Simulation summary

Crystal; Space group; Functional; Remark; Result; measured
orthorhombic LuFeO3; Pnma; DFT (r2SCAN); -; "maximum local moment m_max 3.80 Bohr magnetons; magnetisation μ0M 0.00 T; energy change from FM to the most stable non-FM ordering -270 meV per magnetic atom"; "saturation magnetisation 0.0119 T (orthorhombically distorted perovskite); LuFeO3 (P63cm): ordered moment 2.84 μB (for Fe, at 6 K, by neutron diffraction, on a bulk sol-gel sample)"
Ca16Zr15WO48; P-1; r2SCAN0; the magnetic order is undecided; "maximum local moment m_max 0.90 Bohr magnetons; magnetisation μ0M 0.02 T"; -
GdCu2O4; C2/c; DFT (r2SCAN); -; "maximum local moment m_max 6.89 Bohr magnetons; magnetisation μ0M 0.00 T; energy change from FM to the most stable non-FM ordering -2 meV per magnetic atom"; -
CrSi31O64; C2; DFT (r2SCAN); the magnetic order is undecided; "maximum local moment m_max 1.49 Bohr magnetons; magnetisation μ0M 0.02 T"; -
La2Mn2Ge2N; C2/m; DFT (r2SCAN); -; "maximum local moment m_max 3.12 Bohr magnetons; magnetisation μ0M 0.00 T; spin polarization ratio at the Fermi energy (absolute value) 0.00 %; energy change from FM to the most stable non-FM ordering -150 meV per magnetic atom"; -
Bi8Ir7SbO32; P1; r2SCANh; the magnetic order is undecided; "maximum local moment m_max 0.71 Bohr magnetons; magnetisation μ0M 0.04 T"; -
Co7Ni2; P-31m; DFT-PBEsol; -; "maximum local moment m_max 1.71 Bohr magnetons; magnetisation μ0M 1.55 T; spin polarization ratio at the Fermi energy (absolute value) 71 %; energy change from FM to the most stable non-FM ordering 83 meV per magnetic atom"; -
Mn2VSbO6; P2_1/c; r2SCAN+U; -; "maximum local moment m_max 4.20 Bohr magnetons; magnetisation μ0M 0.00 T; energy change from FM to the most stable non-FM ordering -22 meV per magnetic atom"; -
TlV4O10; C2/m; DFT (r2SCAN); the magnetic order is undecided; "maximum local moment m_max 0.24 Bohr magnetons; magnetisation μ0M 0.00 T; spin polarization ratio at the Fermi energy (absolute value) 0.00 %; energy change from FM to the most stable non-FM ordering -1 meV per magnetic atom"; -
ordered W0.5Mo0.5O2; P-1; r2SCAN+rVV10; -; "maximum local moment m_max 0.47 Bohr magnetons; magnetisation μ0M 0.00 T; spin polarization ratio at the Fermi energy (absolute value) 0.00 %"; -
Zn16PO15; Cm; B3LYP; -; "maximum local moment m_max 0.30 Bohr magnetons; magnetisation μ0M 0.00 T; energy change from FM to the most stable non-FM ordering -1 meV per magnetic atom"; -
Mn9Co8ZnAl18; C2/m; DFT (r2SCAN); -; "maximum local moment m_max 2.96 Bohr magnetons; magnetisation μ0M 0.61 T; spin polarization ratio at the Fermi energy (absolute value) 10 %; energy change from FM to the most stable non-FM ordering 39 meV per magnetic atom"; -